compound & symmetry & case & functional & remark & result & measured \\
\hline
ordered HfTe1.5Se0.5 & - & freestanding sheet & LDA & doubtful: it includes the strain energy of another functional's geometry & enthalpy of formation -0.84 eV per atom & - \\
ordered AlAs0.8Sb0.2 & I-4m2, #119 & (001) plane strained biaxially by +1%, remaining dimensions unchanged & GFN1-xTB (tight binding) & - & E_strain 1.990 meV atom⁻¹; half-trace of the in-plane stress tensor (compression negative) 1.379 GPa & - \\
B3As2Sb & P3m1, #156 & ε_[0001] = -0.8%, uniaxial & PBEsol & - & lattice constant a 3.495 Å; c-axis length 8.495 Å; density 5.619 g cm⁻³; mean NN distance 2.083 Å; shortest As–X distance (X in the first shell) 2.039 Å; longest center-to-vertex distance in the As coordination polyhedron 2.122 Å & - \\
CuAlMo2Se8 (copper aluminum molybdenum selenide) & P2, #3 & - & r2SCAN & - & electronic density of states near the Fermi level (within about 0.4 eV) 0.567 states/eV per atom & - \\
NiFeGaO4 (nickel iron gallium oxide) & Imma, #74 & - & PBE+U & - & highest spin moment of any atom 4.220 Bohr magnetons & - \\
Mg6STe5 & Cm, #8 & - & WC & - & directional harmonic mean hole mass ⟨1/mh*⟩⁻¹ 0.488 m₀ & - \\
HfTaMo2 intermetallic & P4/mmm, #123 & - & PET-OMAD-S (machine-learned potential) & without LO-TO splitting & ω_max(Γ) 207 1/cm & - \\
Fe3Co3Ni4 intermetallic & P4mm, #99 & ε_[001] = -2%, uniaxial & PBE & - & net magnetic moment μ 1.55 μB/atom & unstrained Fe3Co3Ni4 (alloy, Fm-3m): saturation moment per atom 1.459 μB (saturation magnetisation from 60-300 K extrapolated to 0 K) \\
Ni3Sn2Bi2 & C2/m & - & WC & - & atomic volume 19.2 Å^3/atom & - \\
α-SnO & P4/nmm & +2% biaxial strain in the (001) plane & r2SCAN+rVV10 & - & atomic volume 17.6 Å^3/atom & unstrained SnO (P4/nmm): volume 18.13 Å³/atom (296 K, diffraction) \\
ordered W0.25Mo0.75Se2 & Pm, #6 & - & PBE+D3(BJ) & - & average nearest-neighbor distance at the 3-coordinate Se site 2.560 Å & - \\
Pd (palladium) & - & ε_[111] = +0.5%, uniaxial & RPBE & - & atomic volume 15.7 Å^3/atom & unstrained Pd (Fm-3m): volume 14.71 Å³/atom (diffraction) \\